{"compound": "GeSiO4", "space_group": "I-4", "system": "neutral Ge-on-Si antisite, 30-atom cell, from the pure elements", "method": "LDA", "remark": "doubtful: it includes the strain energy of another functional's geometry", "defect formation energy [eV]": 3.70}
{"compound": "GaTaTe4", "space_group": "P2/m", "system": "sheet, 1 layer", "method": "r2SCAN", "density of states N(E) averaged over approximately EF ± 0.2 eV [states/eV per atom]": 0.372}
{"compound": "ordered In0.4Ga0.6P0.4As0.6", "space_group": "Cm", "method": "PET-OMat-S (machine-learned potential)", "bulk modulus B0 [GPa]": 59}
{"compound": "cubic sodium bismuthide", "system": "Sb substitutional on Bi (SbBi), 1 in 8", "method": "PBEsol", "computed electronic gap between occupied and empty levels [eV]": 0.000}
{"compound": "ordered Cd0.2Zn0.8Se", "space_group": "Cm", "method": "r²SCAN+rVV10", "electron effective mass m* [m0]": 0.12}
{"compound": "ordered Ca3Si0.75Ge0.25O", "space_group": "Pmm2", "method": "rSCAN", "remark": "doubtful: the gap is so narrow that the bands may be inverted", "hole effective mass (harmonic mean over directions) [m0]": 0.085}
{"compound": "TiO2(B)", "space_group": "C2/m", "method": "PET-OMat-S (machine-learned potential)", "average volume per atom [Å³/atom]": 12.2, "experimental value": "TiO2 (P42/mnm): volume = 10.40 Å³/atom (diffraction)"}
{"compound": "ordered AlSe0.75S0.25", "space_group": "P3m1", "system": "Ge substitutional on Al (GeAl) (site 3 of 4), 1 in 16", "method": "SCAN", "remark": "doubtful: it includes the strain energy of another functional's geometry", "substitution energy [eV]": 2.12}
{"compound": "AgCuNiSn", "space_group": "Pm", "system": "In substitutional on Ag (InAg) (next to 2 Ag, 2 Cu, 4 Ni and 4 Sn), 25% In", "method": "PBEsol", "density of states N(E) averaged over approximately EF ± 0.4 eV [states/eV per atom]": 0.412}
{"compound": "MgGeO3 (magnesium metagermanate)", "space_group": "C2/m", "system": "(100) facet, 6.2 Å film", "method": "RPBE", "ionisation energy [eV]": 7.62}
{"compound": "half-Heusler TaFeSb", "system": "(110) facet, 4.2 Å film", "method": "r2SCAN", "average nearest-neighbour interatomic distance [Å]": 2.374, "slab thickness between the outermost nuclei [Å]": 2.613, "shortest nearest-neighbor distance [Å]": 2.257}
{"compound": "Nb2Se3", "space_group": "P-1", "system": "neutral Se monovacancy (VSe) (3-fold site), 30-atom cell", "method": "GFN1-xTB (tight binding)", "density of states N(E) averaged over approximately EF ± 0.4 eV [states/eV per atom]": 1.365}
{"compound": "Ac (actinium)", "space_group": "Fm-3m", "method": "r²SCAN+rVV10", "computed bandgap [eV]": 0.00}
{"compound": "Ta6InPb", "space_group": "Pm-3", "method": "AM05", "remark": "doubtful", "density of states N(E) averaged over approximately EF ± 0.4 eV [states/eV per atom]": 1.098}
{"compound": "diamond cubic silicon", "system": "(110) facet, 11.6 Å film, hydrogen-capped", "method": "PBE", "E_vac − E_CBM [eV]": 3.70}
{"compound": "ordered Hf0.5Zr0.25Ti1.25N", "space_group": "Amm2", "method": "PET-OMat-S (machine-learned potential)", "formation energy [eV/atom]": -1.32}
{"compound": "epsilon-molybdenum(VI) oxide", "system": "sheet, 2 layers", "method": "r2SCAN", "computed bandgap [eV]": 1.99, "experimental value": "bulk MoO3 (orthorhombic alpha-MoO3, Pnma): band gap = 3.2 eV"}
{"compound": "ε-indium monoselenide", "system": "sheet, 3 layers", "method": "PBE+D3(BJ)", "E_vac − E_CBM [eV]": 4.66, "experimental value": "InSe (layered, R3m): electron affinity = 4.45 eV (few layers)"}
{"compound": "tetragonal silver indium sulfide", "system": "(110) facet, 6.2 Å film", "method": "PBEsol", "ionisation energy [eV]": 5.84}
{"compound": "InGaZnO4 (IGZO)", "space_group": "R3m", "system": "Hg substitutional on Ga (HgGa), 1 in 4", "method": "PBE", "remark": "doubtful: it includes the strain energy of another functional's geometry", "substitution energy [eV]": 4.91}
{"compound": "GaAlNP", "space_group": "P3m1", "system": "(11-20) surface, 6.9 Å film", "method": "WC", "remark": "doubtful: it includes the strain energy of another functional's geometry", "surface energy per unit area [J m-2]": 0.47}
{"compound": "PbSnSTe", "space_group": "R3m", "method": "PBE", "computed Eg (direct) [eV]": 0.290}
{"compound": "Ga2SSe", "space_group": "P-6m2", "method": "r²SCAN+D3(BJ)", "bulk modulus B0 [GPa]": 33}
{"compound": "ordered Ge0.25Si0.75O2", "space_group": "Cmmm", "system": "P substitutional on O (PO) (site 1 of 3), 1 in 16", "method": "PBEsol", "total spin moment ms of the cell [Bohr magnetons]": 1, "largest atomic spin magnetic moment [Bohr magnetons]": 0.335}